DFT results

As measured, LiBO2 (P21/c) has an optical gap of 7.56 eV (vacuum-UV transmission cutoff). According to DFT (r2SCAN), gamma-LiBO₂ has a calculated least direct gap of 8.27 eV.
According to r²SCAN+rVV10, the (1 0 1) surface of Gd₂RhIrB₄ (P2₁/m, No. 11) has a surface energy of 2.05 J/m².